First-principles data

PBE predicts that rock-salt lead sulfide has a shear modulus (Hill average) of 30.40 GPa, a Young's modulus (Hill average) of 76.57 GPa, an elastic constant C11 of 125.8 GPa, an elastic constant C12 of 16.72 GPa and an elastic constant C44 of 20.11 GPa. When it is measured, the shear modulus is 34.3 GPa (isotropic-solid value), the Young's modulus is 70.2 GPa (300 K, from measured sound speeds, ultrasonic pulse-echo), the C11 is 127 GPa (galena, single crystal, 298 K), the C12 is 29.8 GPa (galena, single crystal, 298 K) and the C44 is 24.8 GPa (cubic).

PET-OMat-S (machine-learned potential) predicts that zinc-blende cadmium telluride has a shear modulus (Hill average) of 12.67 GPa, a Young's modulus (Hill average) of 33.84 GPa, an elastic constant C11 of 44.07 GPa, an elastic constant C12 of 29.28 GPa, an elastic constant C44 of 18.19 GPa and a Poisson's ratio (Hill average) of 0.335. In experiments on it, the shear modulus is 14.2 GPa, the Young's modulus is 37 GPa (zincblende), the C11 is 53.51 GPa (zincblende, 298 K), the C12 is 38.4 GPa (zincblende), the C44 is 20.2 GPa (300 K) and the Poisson's ratio is 0.41 (zincblende).

MACE-MPA-0 (machine-learned potential) predicts that Ta2Ru2Ni3Si8 [R3m] has a shear modulus (Hill average) of 33.96 GPa, a Young's modulus (Hill average) of 95.38 GPa, an elastic constant C11 of 194.4 GPa, an elastic constant C12 of 127.0 GPa, an elastic constant C13 of 161.2 GPa and an elastic constant C33 of 254.9 GPa.

MEAM (force field) predicts that MnNiCo2 [P4mm] has a shear modulus (Hill average) of 74.52 GPa and a Young's modulus (Hill average) of 197.3 GPa.

PBE predicts that Lu2CaS4 [Fd-3m] has a shear modulus (Hill average) of 15.73 GPa, a Young's modulus (Hill average) of 43.46 GPa, an elastic constant C11 of 70.93 GPa, an elastic constant C12 of 56.19 GPa and an elastic constant C44 of 25.97 GPa.

PET-OMat-S (machine-learned potential) predicts that RbVFeO6 [Imma] has a shear modulus (Hill average) of 59.71 GPa, a Young's modulus (Hill average) of 144.9 GPa, a Poisson's ratio (Hill average) of 0.213, a longitudinal speed of sound in a polycrystal of 6.493 km/s, a transverse speed of sound in a polycrystal of 3.920 km/s and an elastic Debye temperature of 539.4 K.

PET-OMat-S (machine-learned potential) gives Y6ScInN8 [P2/m] a shear modulus (Hill average) of 106.2 GPa and a Young's modulus (Hill average) of 259.9 GPa.

MACE-MPA-0 (machine-learned potential) gives Ba3ZrPb2O9 [P-3m1] a shear modulus (Hill average) of 62.67 GPa, a Young's modulus (Hill average) of 159.6 GPa, an elastic constant C11 of 198.7 GPa, an elastic constant C12 of 74.85 GPa, an elastic constant C13 of 79.53 GPa and an elastic constant C33 of 192.6 GPa.

PET-OMat-S (machine-learned potential) gives KMgAs [P63mc] a shear modulus (Hill average) of 13.48 GPa, a Young's modulus (Hill average) of 33.97 GPa, an elastic constant C11 of 65.48 GPa, an elastic constant C12 of 25.11 GPa, an elastic constant C13 of 3.61 GPa and an elastic constant C33 of 35.03 GPa.

SevenNet-0 (machine-learned potential) predicts that CoPtCu2 [Pmmm] (remark: doubtful: it relaxed to a cell whose proportions differ from the given one's by over 8%) has a shear modulus (Hill average) of 51.16 GPa, a Young's modulus (Hill average) of 140.2 GPa, a Poisson's ratio (Hill average) of 0.370, a longitudinal speed of sound in a polycrystal of 4.511 km/s, a transverse speed of sound in a polycrystal of 2.047 km/s and an elastic Debye temperature of 292.5 K.

PBE+D3(BJ) gives MoSTe [P63mc] a shear modulus (Hill average) of 45.14 GPa, a Young's modulus (Hill average) of 107.9 GPa, an elastic constant C11 of 180.6 GPa, an elastic constant C12 of 38.97 GPa and an elastic constant C13 of 15.52 GPa.

SevenNet-l3i5 (machine-learned potential) gives GaScSi2O7 [C2] a shear modulus (Hill average) of 67.93 GPa, a Young's modulus (Hill average) of 178.1 GPa, a Poisson's ratio (Hill average) of 0.311, a longitudinal speed of sound in a polycrystal of 8.049 km/s, a transverse speed of sound in a polycrystal of 4.216 km/s and an elastic Debye temperature of 628.0 K.

PET-OMat-S (machine-learned potential) predicts that Ga6N3AsP2 [P31m] has a shear modulus (Hill average) of 51.71 GPa, a Young's modulus (Hill average) of 130.9 GPa, an elastic constant C11 of 160.2 GPa, an elastic constant C12 of 54.89 GPa, an elastic constant C13 of 47.97 GPa and an elastic constant C33 of 223.9 GPa.

PET-MAD-S 1.6 (machine-learned potential) predicts that Li3Pb [Fm-3m] has a shear modulus (Hill average) of 16.29 GPa, a Young's modulus (Hill average) of 40.66 GPa, an elastic constant C11 of 33.88 GPa, an elastic constant C12 of 23.34 GPa, an elastic constant C44 of 33.08 GPa and a Poisson's ratio (Hill average) of 0.248.

MACE-MPA-0 (machine-learned potential) gives HfZr3N4 [Cmmm] a shear modulus (Hill average) of 129.2 GPa, a Young's modulus (Hill average) of 331.9 GPa, a Poisson's ratio (Hill average) of 0.284, a longitudinal speed of sound in a polycrystal of 7.013 km/s, a transverse speed of sound in a polycrystal of 3.849 km/s and an elastic Debye temperature of 556.5 K.

PBEsol predicts that hafnium oxide [Pa-3] has a shear modulus (Hill average) of 104.4 GPa, a Young's modulus (Hill average) of 275.0 GPa, an elastic constant C11 of 408.3 GPa, an elastic constant C12 of 171.1 GPa and an elastic constant C44 of 95.91 GPa. In experiments on HfO2 (P21/c), the shear modulus is 109.2 GPa (powder, sonic resonance at room temperature). In experiments on HfO2 (phase not stated), the Young's modulus is 220 GPa.

MACE-MPA-0 (machine-learned potential) predicts that Ge2Ta2O7 [Fd-3m] has a shear modulus (Hill average) of 79.64 GPa, a Young's modulus (Hill average) of 202.4 GPa, an elastic constant C11 of 237.5 GPa, an elastic constant C12 of 102.0 GPa, an elastic constant C44 of 88.76 GPa and a Poisson's ratio (Hill average) of 0.271.

PBE predicts that YPbPTe [P4/mmm] has a shear modulus (Hill average) of 34.36 GPa, a Young's modulus (Hill average) of 86.29 GPa, an elastic constant C11 of 112.1 GPa, an elastic constant C12 of 56.28 GPa, an elastic constant C13 of 13.81 GPa and an elastic constant C33 of 138.2 GPa.

SevenNet-l3i5 (machine-learned potential) gives Na2CrO2 [Immm] a shear modulus (Hill average) of 27.45 GPa, a Young's modulus (Hill average) of 70.48 GPa, a Poisson's ratio (Hill average) of 0.284, a longitudinal speed of sound in a polycrystal of 5.421 km/s, a transverse speed of sound in a polycrystal of 2.979 km/s and an elastic Debye temperature of 410.6 K.

LDA predicts that BiSbTe3 [R3m] has a shear modulus (Hill average) of 25.80 GPa, a Young's modulus (Hill average) of 64.20 GPa, an elastic constant C11 of 83.49 GPa, an elastic constant C12 of 21.40 GPa, an elastic constant C13 of 29.57 GPa and an elastic constant C33 of 53.67 GPa.

optB88-vdW predicts that InGaSeTe [P-6m2] (remark: doubtful) has a shear modulus (Hill average) of 13.83 GPa, a Young's modulus (Hill average) of 35.25 GPa, an elastic constant C11 of 60.29 GPa, an elastic constant C12 of 18.43 GPa, an elastic constant C13 of 12.75 GPa and an elastic constant C33 of 35.21 GPa.

PET-OMAD-S (machine-learned potential) gives NbW5 [Cmmm] a shear modulus (Hill average) of 106.1 GPa and a Young's modulus (Hill average) of 281.3 GPa.

SevenNet-l3i5 (machine-learned potential) gives Pb2OF5 [C2/m] a shear modulus (Hill average) of 19.14 GPa, a Young's modulus (Hill average) of 48.35 GPa, a Poisson's ratio (Hill average) of 0.263, a longitudinal speed of sound in a polycrystal of 3.047 km/s, a transverse speed of sound in a polycrystal of 1.728 km/s and an elastic Debye temperature of 222.4 K.

PET-OMat-S (machine-learned potential) gives Zr2AgCuSi4 [P-4m2] a shear modulus (Hill average) of 73.66 GPa, a Young's modulus (Hill average) of 184.4 GPa, an elastic constant C11 of 209.5 GPa, an elastic constant C12 of 114.8 GPa, an elastic constant C13 of 76.48 GPa and an elastic constant C33 of 173.9 GPa.